{"compound": "TeO3", "space_group": "P-421c", "system": "under an applied pressure of 2 GPa", "method": "HSE06+D3(BJ)", "computed E_gap [eV]": 1.85, "experiment": "TeO3 (VF3-type rhombohedral (phase I, beta-TeO3), R-3c) at ambient pressure: band gap = 3.25 eV (powder)"}
{"compound": "Al2TaC2", "space_group": "Imm2", "method": "HSE12s", "computed E_gap [eV]": 0.00}
{"compound": "CaPS3", "space_group": "R-3", "method": "HSE06+D3(BJ)", "computed E_gap [eV]": 3.82}
{"compound": "Nb3PdO8", "space_group": "Cm", "method": "HSE06", "computed E_gap [eV]": 0.00}
{"compound": "CoRu5", "space_group": "Amm2", "method": "r2SCAN", "computed E_gap [eV]": 0.00}
{"compound": "Ba3Hf2Se7", "space_group": "I4/mmm", "method": "LDA", "computed E_gap [eV]": 0.22}
{"compound": "YCu2GeP", "space_group": "I4mm", "method": "PBEsol+U+SOC", "computed E_gap [eV]": 0.00}
{"compound": "CrF6", "space_group": "R-3", "system": "at 4 GPa", "method": "LDA", "computed E_gap [eV]": 1.72}
{"compound": "TaCu5", "space_group": "P4/mmm", "method": "HSE06", "computed E_gap [eV]": 0.00}
{"compound": "Cu4I3Cl", "space_group": "P-43m", "system": "ε_biax = -1.5% in the (001) plane", "method": "GLLB-SC", "computed E_gap [eV]": 2.38}
{"compound": "C6H8N3S5Re", "space_group": "P-1", "method": "DD-RSH-CAM", "computed E_gap [eV]": 3.04}
{"compound": "CdAl8", "space_group": "I4/mmm", "method": "BLYP", "computed E_gap [eV]": 0.00}